First-principles data

Crystal  Space group  System  Method  Remark  Result  measured
VAgGa₂  P4/mmm, no. 123  -  PET-OMAD-S (machine-learned potential)  -  atomic volume 14.8 Å³/atom  -
TiCoSi  P4/nmm, no. 129  -  PBEsol  -  electronic density of states near the Fermi level (within about 0.4 eV) 0.742 states/eV per atom; highest Γ-point phonon frequency of the simulation cell 429.3 1/cm  -
Co₃CuAl₂  P4mm, no. 99  -3% isotropic strain within the (001) plane  HSE06  doubtful: the cell isn't fully relaxed  atomic volume 12.4 Å³/atom  -
MgCdSTe  P3m1  +1% uniaxial strain along [0001], other dimensions held  HSE06  -  theoretical bandgap 1.51 eV  -
SrMgNI  P6̄m2, no. 187  -  r2SCAN  -  hole effective mass mh* harmonically averaged over directions 0.542 m_e  -
Hf₃Si₂  P4/mbm, no. 127  +0.5% isotropic strain within the (001) plane  r2SCAN  -  lowest optical phonon frequency at Γ (imaginary shown as negative) 99.34 1/cm  -
FeCoSi₂  P4/mmm, no. 123  -  HSE06  -  electronic density of states near the Fermi level (within about 0.2 eV) 0.251 states/eV per atom; electron spin polarization in an energy window around EF 38.31 %; shear modulus (VRH average) 76.56 GPa; Young's modulus (Voigt–Reuss–Hill average) 205.9 GPa; elastic tensor component C11 353.2 GPa; elastic tensor component C12 197.3 GPa  -
CuO (copper monoxide)  P4₂/mmc, no. 131  +3% isotropic strain within the (100) plane  PBEsol  -  atomic volume 11.0 Å³/atom  unstrained CuO (C2/c): volume = 9.85 Å³/atom (diffraction)
FrPb₂F₅  I4/mmm, no. 139  -  r2SCAN  -  lowest optical phonon frequency at Γ (imaginary shown as negative) 50.86 1/cm; direction-averaged optical dielectric constant 3.170; polarization-averaged long-wavelength refractive index 1.780; Δn (ne − no) -0.088  -
Cu₂MnSiSe₄  I4̄2m, no. 121  (001) plane strained biaxially by +1.6%, remaining dimensions unchanged  SevenNet-0 (machine-learned potential)  -  elastic strain energy 4.479 meV/atom; average in-plane normal stress (+ tensile, − compressive) 1.974 GPa  -
Pb₂Cd₂S₃Te  Cm, no. 8  -  PBEsol  -  atomic volume 24.7 Å³/atom  -
Cd₄Hg₂S₃Se₃  Cm, no. 8  -  r2SCAN  -  hole effective mass mh* harmonically averaged over directions 0.225 m_e; highest Γ-point phonon frequency of the simulation cell 280.0 1/cm  -
RhPd  P4/mmm, no. 123  -  r2SCAN  -  ρ_calc 12.15 g/cm3; mean NN distance 2.719 Å; cell length a 2.735 Å; c-axis length 3.822 Å; average of the 12 shortest interatomic distances from the Pd site 2.724 Å  -
Sc₂GaN₃  I4/mmm, no. 139  +1% isotropic strain within the (001) plane  PBEsol  without LO-TO splitting  highest phonon wavenumber at q = 0 (without LO–TO splitting) 661 1/cm  -
HgF (dimercury difluoride)  I4/mmm, no. 139  external pressure of 4 GPa  HSE06+D3  -  cell length a 3.542 Å; c-axis length 11.03 Å; ρ_calc 10.54 g/cm3; relative change in volume ΔV/V0 -9.831 %  HgF (D3_1 type, I4/mmm) at ambient pressure: a = 3.67, c = 10.9 Å; HgF (I4/mmm) at ambient pressure: density = 8.73 g/cm³ (given as specific gravity)
HfTaMg₂  P4/mmm, no. 123  -  r2SCAN  -  atomic volume 20.0 Å³/atom  -